DFT results

crystal & space group & functional & calculated energy band gap [eV] & experiment \\
\hline
LaBiO4 & #15 & HSE & 2.22 & - \\
KSnP & #160 & HSE06+D3 & 1.56 & - \\
1T-Ta2CS2 & P-3m1 & HSE & 0.00 & - \\
Nb2WMo2O14 & #15 & HSE & 3.34 & - \\
PdSi23O48 & C2 & HSE & 1.95 & - \\
PdPt4Te8 & #164 & r²SCAN+rVV10 & 0.00 & - \\
Hf2Ta4Rh5Ir2Sb7 & #5 & MS2 & 0.90 & - \\
U4CN3 & #166 & r²SCAN & 0.00 & - \\
Ga8As7P & #216 & an optimally tuned hybrid with spin-orbit coupling & 1.46 & - \\
Ba5P3 & #62 & r²SCAN+rVV10 & 0.00 & - \\
Tl2WO6 & #150 & HSE & 2.51 & - \\
K2Ca7 & #63 & HSE & 0.00 & - \\
Mg4TeSe3 & R-3m & HSE & 1.15 & - \\
Nb4O7 & #2 & HSE & 0.23 & - \\
Cs2CdGeSe4 & #121 & HSE06+D3 & 2.76 & - \\
Cu2CdGeS4 & #121 & HSE & 1.60 & Cu2CdGeS4 (orthorhombic, Pmn21): band gap = 2.05 eV \\
BaSiP2 & #122 & r²SCAN & 1.12 & - \\
Cu2GaAlTe4 & #82 & DD-RSH-CAM with spin-orbit coupling & 1.66 & Cu2GaAlTe4 (alloy, I-42d): band gap = 1.45 eV (nanostructure) \\
HgV2O6 & P-1 & r²SCAN+rVV10 & 2.52 & - \\
orthorhombic PdS2 & - & r²SCAN & 0.37 & band gap = 0.7 eV \\
GaAlSe3 & #160 & r²SCAN+rVV10 & 1.78 & - \\
TaNi2Se2 & #62 & HSE & 0.00 & - \\
Sr2HgTiV2O10 & #2 & B3LYP & 4.22 & - \\
FeAlSi & #43 & r²SCAN & 0.00 & - \\
BaAl2HfO6 & #15 & HSE & 6.42 & - \\
Ag2MgSiSe4 & #121 & r²SCAN+rVV10 & 1.24 & - \\
Ni7CoOSe15 & P1 & HSE & 0.82 & - \\
AsP3 & #6 & HSE & 0.16 & - \\
Ta11W5Bi & #129 & r²SCAN+rVV10 & 0.00 & - \\
NiGa16Sn7O40 & Pmm2 & r²SCANh & 2.58 & - \\
Zn2SiO4 & #122 & r²SCAN+rVV10 & 3.39 & Zn2SiO4 (willemite, R-3): band gap = 5.4 eV \\
SrCa2Te2I2 & #166 & HSE & 3.03 & - \\